We ran HISS on a neutral vanadium monovacancy in Fe3V2Ta (space group P4/mmm, tetragonal) (24-atom simulation cell) (remark: doubtful) and found that its electronic density of states near the Fermi level (within about 0.4 eV) is 0.439 states/eV per atom.

When Ga on the Sb site (next to 4 Ca and 8 Sb) in CaSb2 (space group Fddd, orthorhombic) (site fraction 1/16) is calculated with MACE-MPA-0 (machine-learned potential), the energy of substitution is 0.33 eV.

We ran r2SCAN on a neutral Ag monovacancy in InAg2Au (space group I4/mmm, tetragonal) (36-atom simulation cell) and found that its mean radial shift ⟨Δr⟩ of the defect's first neighbours (negative if inward) is -0.049 Å and its maximum change in position of a host atom is 0.094 Å.

When a neutral Te-on-Sb antisite in NpSbTe (space group P4/nmm) (24-atom cell, from the pure elements) is calculated with r2SCAN (remark: doubtful: it includes the strain energy of another functional's geometry), the energy of formation is -1.46 eV.

When Ta substituting for V in zircon-type ScVO4 (space group I41/amd) (1 in 6) is calculated with HSE12, the theoretical widest band gap in the vicinity of the Fermi level is 4.779 eV and the theoretical E_gap (HOMO-LUMO) is 4.779 eV. Experiment gives undoped ScVO4 (I41/amd) an optical gap of 3.49 eV (77 K, lowest band of the luminescence excitation spectrum).

When Hf on the Sr site in cubic TiSrO3 (space group Pm-3m, cubic) (site fraction 1/8) is calculated with r2SCAN+D3(BJ) (remark: doubtful: the moment doesn't fit the electron count, so bands are partly filled on this k-mesh), the total spin magnetic moment of the cell is 0.667 Bohr magnetons and the highest spin magnetic moment among all atomic sites is 0.061 Bohr magnetons.

When neutral Hg on the Sr site in HgSrO2 (space group R-3m, rhombohedral) (28-atom simulation cell) is calculated with HSE06, the theoretical widest band gap in the vicinity of the Fermi level is 3.114 eV and the theoretical E_gap (HOMO-LUMO) is 3.114 eV.

When GaCu2Y2 (110) (space group Cmmm, orthorhombic) (3.9 Å thick layer) is calculated with HSE06, the theoretical energy band gap is 0.00 eV.

When AlCu2Ti (space group Fm-3m, cubic) is calculated with TM, the electronic density of states near the Fermi level (within about 0.4 eV) is 0.436 states/eV per atom.

We ran PBEsol on Zr on the W site in WO3 (space group P-421m, tetragonal) (site fraction 1/8) and found that its theoretical widest band gap in the vicinity of the Fermi level is 1.617 eV and its theoretical E_gap (HOMO-LUMO) is 0.000 eV. As measured, undoped WO3 (P21/c) has a band gap of 2.7 eV.

When Co4WNb (space group P-3m1, trigonal) is calculated with HSE06 (remark: doubtful: the cell isn't fully relaxed), the electronic density of states near the Fermi level (within about 0.4 eV) is 0.794 states/eV per atom.

We ran LDA on In on the Sn site in SnSb4Se7 (space group P21/m, monoclinic) (site fraction 1/4) and found that its energy of substitution is 0.25 eV.

We ran PET-MAD-S 1.6 (machine-learned potential) on a neutral S monovacancy (site 2 of 2) in ordered SnS1.5Se0.25Te0.25 (space group R3m, rhombohedral) (24-atom simulation cell, with respect to the elemental phases) and found that its energy of formation is 1.71 eV.

When the (110) surface of LaIr2Al3 (space group Cmcm) (12.3 Å film) is calculated with r2SCAN, the average nearest-neighbor distance ⟨dNN⟩ is 2.571 Å, the distance between the top and bottom atomic planes of the slab is 12.08 Å and the shortest interatomic distance d_min is 2.434 Å.

We ran MACE-MPA-0 (machine-learned potential) on a neutral B vacancy (next to 2 N) in B3NPAs (space group Cm) (24-atom cell, from the pure elements) (remark: doubtful: it relaxed to a cell whose proportions differ from the given one's by over 8%) and found that its energy of formation is 1.78 eV.

We ran HSE06 on HfZr5C3O2 (space group Cm) and found that its cell volume per atom is 13.5 Å3/atom.

We ran HSE06 on GaAl5AsP5 (space group R3, rhombohedral) and found that its strong optical absorption onset E_onset at 10 μm⁻¹ is 3.821 eV, its spectral reflectance at 589 nm is 24.70 %, its refractive index n (λ = 589 nm) is 2.976, its extinction coefficient κ (λ = 589 nm) is 0.000, its refractive index n (λ = 193 nm) is 2.038 and its extinction coefficient κ (λ = 193 nm) is 3.017.

We ran MVS on Co5Ta4 (100) (space group I4/mmm, tetragonal) (8.0 Å thick layer) and found that its electronic density of states near the Fermi level (within about 0.2 eV) is 0.905 states/eV per atom.

We ran LDA on Bi2Zr6Mg (space group P31m, trigonal) and found that its electronic density of states near the Fermi level (within about 0.4 eV) is 0.887 states/eV per atom.

When CaKClBr2 (110) (space group Cmcm, orthorhombic) (12.1 Å thick layer) is calculated with r2SCAN+D3(BJ)-ATM (remark: doubtful: it includes the strain energy of another functional's geometry), the surface energy is 0.40 J m-2.

When a neutral H interstitial in SnGe6Se3Te4 (space group Cm) (56-atom cell, from the pure elements) is calculated with r2SCAN+SOC (remark: doubtful: it includes the strain energy of another functional's geometry), the energy of formation is 1.05 eV.

When ordered BaS0.25Se0.75 (11-20) (space group R-3m, rhombohedral) (11.5 Å thick layer) is calculated with LDA, the ionization potential (IP) is 3.65 eV.

We ran r2SCAN on a (110) thin film of ordered Mg0.8Zn0.2Ag (~9 Å thick, outermost Mg replaced by Al) and found that its WF is 4.56 eV.

When Si substituting for P in chalcopyrite CdGeP2 (space group I-42d) (1 in 16) is calculated with PBEsol (remark: doubtful), the total spin magnetic moment of the cell is 0.403 Bohr magnetons and the highest spin magnetic moment among all atomic sites is 0.082 Bohr magnetons.

When CaRuNiSi2 (space group I-4m2) is calculated with BEEF-vdW (remark: doubtful: it includes the strain energy of another functional's geometry), the formation energy per atom is -0.65 eV atom⁻¹.

We ran HSE06 on Au2Pt2La (space group Immm, orthorhombic) and found that its bulk modulus K is 126 GPa.

We ran DD-PBE0 on Sb on the Zn site (4-fold site) in HfZn2O4 (space group Imma, orthorhombic) (site fraction 1/8) (remark: doubtful) and found that its theoretical widest band gap in the vicinity of the Fermi level is 1.489 eV.

When FeCu2SiSe4 (space group Fmm2, orthorhombic) is calculated with r2SCAN, the highest spin magnetic moment among all atomic sites is 3.364 Bohr magnetons.

We ran PBEsol on Hf6InN (space group R-3) (remark: without LO-TO splitting) and found that its highest Γ-point phonon frequency is 546 cm⁻¹.

We ran HSE06 on VMn2S4 (001) (space group C2/m, monoclinic) (15.6 Å thick layer) (remark: doubtful: it includes the strain energy of another functional's geometry) and found that its surface energy is 1.05 J m-2.

We ran r2SCAN on Fe on the Ir site (next to 12 Ir) in CoIr3 (space group P-6m2, hexagonal) (site fraction 1/27) and found that its electronic density of states near the Fermi level (within about 0.4 eV) is 0.953 states/eV per atom, its near-EF spin polarization is 2.86 %, its total spin magnetic moment of the cell is 25.14 Bohr magnetons and its highest spin magnetic moment among all atomic sites is 3.234 Bohr magnetons.

When a 2D slab of ZrBrCl is calculated with HSE06, the theoretical widest band gap in the vicinity of the Fermi level is 1.494 eV and the theoretical E_gap (HOMO-LUMO) is 1.494 eV.